## NaOH in P4/nmm
rev-vdW-DF2 results
atomic volume: 11.0 Å^3/atom
experimental value: NaOH (P21/m): volume = 10.98 Å³/atom (diffraction)

## Ca$_2$TiS$_4$ in No. 62
r2SCAN+rVV10 results
atomic volume: 25.4 Å^3/atom

## TbBS$_3$ in No. 33
DFT-r2SCAN results
atomic volume: 19.3 Å^3/atom
experimental value: volume = 19.09 Å³/atom (298 K, diffraction)

## (NO$_2$)NO$_2$Cl$_2$F$_4$ in No. 6
r2SCAN+D4 results
atomic volume: 16.5 Å^3/atom